Simulation summary

Within WC, CdCo2O3 [P3m1, No. 156] (remark: not the ground state) is found to have a calculated VBM–CBM gap of 0.00 eV.
Rh3Al5 [P-6m2, No. 187] was studied in rSCAN (remark: doubtful), where its N(E) within ~0.2 eV of E_F equals 0.496 states/eV per atom.
Mg5Y3 [I4/mmm, No. 139] (lattice parameters set to Mg5Sc3 values) was studied in r2SCAN meta-GGA, where its N(E) within ~0.2 eV of E_F equals 0.673 states/eV per atom.
Within PET-OMAD-S (machine-learned potential), Y2GeS [R-3m, No. 166] is found to have a ΔE_f of -1.57 eV atom⁻¹.
Within LAK, AlNi3Pt4 [I4/mmm] (remark: doubtful: it includes the strain energy of another functional's geometry) is found to have a mixing energy relative to NiPt and AlPt in the P4/mmm structure of -59.24 meV atom⁻¹.
Sc2AgCu [Cmcm] was studied in HSE06 hybrid DFT, where its V/N equals 18.9 Å³/atom.
BaYF5 [P4/mmm] (-0.75% biaxial strain in the (001) plane) was studied in r2SCAN+D3(BJ), where its static dielectric constant equals 11.0.
Within DFT-LDA, rock-salt lithium bromide is found to have a V/N of 18.7 Å³/atom. In experiments on LiBr (Fm-3m), the volume is 20.81 Å³/atom (diffraction).
SiGe [Fmmm, No. 69] (biaxial ε_∥ = -1.5%, (001) plane) was studied in DFT-LDA, where its calculated VBM–CBM gap equals 0.00 eV. As measured, Si0.5Ge0.5 (alloy, amorphous) has an optical gap of 1.45 eV (film, hydrogenated a-Si,Ge:H, about 50 at.% Ge, glow discharge, Tauc plot).
ilmenite-type zinc metatitanate [R-3, No. 148] was studied in r2SCAN meta-GGA, where its ΔE_f equals -2.66 eV atom⁻¹. Experimentally, it has a formation enthalpy of -309.1 kcal/mol (298 K).
ZnHgPb2O6 [R3, No. 146] was studied in r2SCAN meta-GGA, where its highest Gamma-point phonon wavenumber of the calculated cell equals 575.4 1/cm and its mixing energy relative to ZnPbO3 and HgPbO3 in the R3c structure equals 13.82 meV atom⁻¹.
Within DFT (PBEsol), Co5As [Cmmm, No. 65] (remark: without LO-TO splitting) is found to have an ω_max(Γ) of 293 1/cm.